Simulation summary

HSE06@PBE gives InBr (Cmcm, orthorhombic) a theoretical band gap of 1.5 eV. In the lab, InBr (Cmcm) shows a band gap of 2.13 eV (single crystal, 2 K, wavelength-modulated absorption). vdW-DF-cx gives neutral Ni on the Cu site (Ni_{Cu}) in Al₃CuNi₂ (P4mm, tetragonal) (24-atom supercell) a density of states within about 0.4 eV of the Fermi level of 0.366 states/eV per atom. DFT-PBE gives NbTiSi₄(0 1 0) (Amm2, orthorhombic) (7.0 Å thick) a work function of 4.5 eV. MACE-MPA-0+D3(BJ) (machine-learned potential) gives GaIn₃Li₄Se₈ (R3m, rhombohedral) an energy of formation of -0.8 eV per atom. DFT-PBE predicts that Zr incorporated on the Sc sublattice (Zr_{Sc}) in GaSc₂N₃ (P3̄m1, trigonal) (1 in every 8 substituted) has a lattice constant a of 3.161 Å, a lattice constant c of 7.628 Å, a mean distance from the doped site to its 6 nearest neighbours of 2.235 Å and a change in volume per atom of 0.541 %. SevenNet-l3i5 (machine-learned potential) predicts that α-GaLiO₂(112̄0) (R3̄m, rhombohedral) (8.7 Å thick) has a surface energy of 1.4 J/m². DFT (LDA) predicts that A-type Y₂O₃ (P3̄m1, trigonal) (remark: doubtful: it includes the strain energy of another functional's geometry) has an energy of formation of -3.9 eV per atom. Experiment gives Y2O3 (Ia-3) a formation enthalpy of -1900 kJ/mol (298 K). DFT-PBE predicts that Cu₄Pt (Immm, orthorhombic) has a theoretical band gap of 0.0 eV. WC gives hexagonal NiTe(101̄0) (10.3 Å thick) a theoretical band gap of 0.0 eV. DFT-PBEsol predicts that CrKRbCsF₆ (F4̄3m, cubic) has a net moment of 0.3 μB per atom. GLLB-SC gives Cd3SeTe2 (Imm2) a theoretical band gap of 1.3 eV. DFT (LDA) predicts that MgO(1 1 0) (Fm3̄m, cubic) (17.9 Å thick) has a surface energy of 2.7 J/m². In experiments on MgO (Fm-3m), the mean surface energy is 1.04 J/m² (total surface energy, extrapolated to 0 K, heat of solution). PET-MAD-S 1.6 (machine-learned potential) predicts that Al₂CuTi (P4/mmm, tetragonal) has a shear modulus (Hill average) of 68.99 GPa, a Young's modulus (Hill average) of 173.3 GPa, an elastic constant C11 of 196.4 GPa, an elastic constant C12 of 54.28 GPa, an elastic constant C13 of 100.4 GPa and an elastic constant C33 of 162.6 GPa. DFT (r2SCAN) gives columbite-type SnO₂(1 0 0) (4.7 Å thick) a surface energy of 1.9 J/m². HSE06@PBE gives the (110) surface of RbKCl2 (P4/mmm) (16.4 Å film) an electron affinity of 1.1 eV. revTPSS predicts that wurtzite InN(112̄0) (9.0 Å thick) (remark: doubtful: it includes the strain energy of another functional's geometry) has a surface energy of 1.4 J/m².